Calculated properties

Formula	Symmetry	System	Functional	Remark	Result	lab value
BaAg4Sb2	R-3m	neutral V_Ag defect (7-fold site), 28-atom cell, from the pure elements	PBE	doubtful: it includes the strain energy of another functional's geometry	E_f 0.24 eV	-
3R-GaSe	-	nanosheet, 3 layers	optB88-vdW	-	valence band maximum below the vacuum level 5.66 eV	GaSe (P-6m2): ionisation energy = 5.4 eV (ultraviolet photoemission in ultrahigh vacuum)
MgHgIn4S8	F-43m	Zn_Hg defect, 1 in 4	r2SCAN+rVV10	doubtful: it includes the strain energy of another functional's geometry	substitutional energy -1.34 eV	-
SnSSe	P21/m	sheet, 1 layer	r²SCAN	-	calculated lowest direct bandgap 1.458 eV	-